* calcite-type BGaO3, +1.6% uniaxial deformation along [0001]: PET-MAD-S 1.6 (machine-learned potential) volume 8.7 Å³ per atom; vs experimental value: unstrained BGaO3 (R-3c): volume 8.53 Å³/atom (100 K, diffraction)
* CaS3 (space group P-421m): optB88-vdW electron effective mass 0.57 electron masses
* MgWPd6 (space group P4/mmm): EAM (force field) (remark: without LO-TO splitting) highest zone-center phonon 316 cm⁻¹
* Cd3Ga2InP3Se3 (space group Cm): PET-OMAD-S (machine-learned potential) shear modulus (Hill average) 26.50 GPa, Young's modulus (Hill average) 69.43 GPa, highest zone-centre vibration of the computed cell 340.0 cm⁻¹, energy of mixing from CdInPSe and CdGaPSe in the R3m structure -2.646 meV/atom, Poisson's ratio (Hill average) 0.310, longitudinal speed of sound in a polycrystal 4.310 km/s
* AlSiY (space group P-62m): PET-OMAD-S (machine-learned potential) volume 19.0 Å³ per atom; vs experimental value: AlSiY (Cmcm): volume 19.57 Å³/atom (diffraction)
* Nb2Ru3 (space group I4/mmm): r2SCAN+D3(BJ)-ATM density of states within about 0.4 eV of the Fermi level 0.652 states/eV per atom
* AsBeLi (space group P63mc): GGA-PBEsol bulk modulus 74 GPa
* Al2SSe2 (space group Imm2), using the Ga2SSe2 cell parameters: r²SCAN mean distance from the Al site to its 4 nearest neighbours 2.367 Å
* Ge2O6Zr (space group P-31m), [11-20], [0001] shear strain component = +2.25%: rigid-ion Morse (force field) energy relative to the unstrained cell 2.934 meV/atom, shear stress 4.015 GPa
* CN3Ta2V2 (space group P3m1): MACE-MPA-0 (machine-learned potential) lowest optical phonon at the zone centre (negative if imaginary) 77.13 cm⁻¹
* Ta3W (space group Pm-3n): HSE theoretical band gap 0.00 eV
* CdZnGe (space group Cmcm): LDA (remark: doubtful: this method may have relaxed the cell to another structure than the given one) formation energy 0.18 eV per atom
* Cu10InSn (space group C2/m): HSE volume 13.6 Å³ per atom
* B2BaHfO6 (space group R-3), -1% uniaxial deformation along [11-20]: MACE-MPA-0+D3(BJ) (machine-learned potential) energy relative to the unstrained cell 0.691 meV/atom, uniaxial stress, positive in tension -1.677 GPa
* Au2CaSiTe4 (space group I-42m): mBJ theoretical band gap 0.87 eV
* In5As4Sb (space group R3m), at 1.5 GPa: r2SCAN0 theoretical smallest direct gap 0.812 eV
* AlIn2Sb3 (space group Cmc21): r²SCAN density 5.199 g/cm³, mean distance to the nearest neighbour 2.725 Å, lattice constant a 13.58 Å, lattice constant b 7.844 Å, lattice constant c 7.457 Å, mean distance from the Sb site to its first shell of neighbours 2.676 Å
* B19 WIr (space group Pmma), -1.5% biaxial strain in the (100) plane: r²SCAN longest distance from Ir to its first shell of neighbours 2.806 Å, strain normal to the (100) plane 0.924 %
* CdNaO2Tl (space group C2/m): HSE (remark: doubtful: two programs disagree under PBEsol) lattice constant a 12.76 Å
* KO2Sc (space group P63/mmc): r2SCAN+D3(BJ)-ATM theoretical smallest direct gap 4.801 eV
* InN4PZn2 (space group I-4): HSE volume 11.6 Å³ per atom
* AsC2GeZr4 (space group P-6m2): SG4 volume 16.1 Å³ per atom
* AsBa2 (space group Fm-3m): HSE volume 39.9 Å³ per atom; vs experimental value: AsBa2 (I4/mmm): volume 38.07 Å³/atom (diffraction)
* AgAlTe2 (space group R-3m): r²SCAN resistivity from phonons at 300 K (in the basal plane) 168.6 μΩ cm, resistivity from phonons at 300 K (along c) 118.9 μΩ cm, electron-phonon coupling constant λ 0.666, electrons' mean free path at 300 K 3.148 nm
* AgAs2AuBa2 (space group P-6m2): GGA-PBEsol elastic constant C33 71.60 GPa, elastic constant C44 29.57 GPa, Poisson's ratio (Hill average) 0.252, longitudinal speed of sound in a polycrystal 3.646 km/s, transverse speed of sound in a polycrystal 2.100 km/s, elastic Debye temperature 232.6 K
* Cu5Mn (space group Cmmm): r²SCAN formation energy -0.01 eV per atom
* rock-salt SrTe (space group Fm-3m): r2SCANh theoretical band gap 2.63 eV; vs experimental value: smallest direct gap 3.6 eV (optical spectroscopy)
* IrRuSc2 (space group P4/mmm): GGA-PBEsol volume 16.0 Å³ per atom
* AlGa2N4Sc (space group Cmmm): HSE formation energy -0.89 eV per atom
* Cd3Mg2Te5 (space group I-4m2): GGA-PBEsol (remark: without LO-TO splitting) highest zone-center phonon 275 cm⁻¹
* C4TiV3 (space group Pmm2): HSE theoretical band gap 0.00 eV
* AlGaLi2O4 (space group I-4): GGA-PBEsol shear modulus (Hill average) 49.10 GPa, Young's modulus (Hill average) 126.0 GPa, elastic constant C11 126.2 GPa, elastic constant C12 67.65 GPa, elastic constant C13 88.01 GPa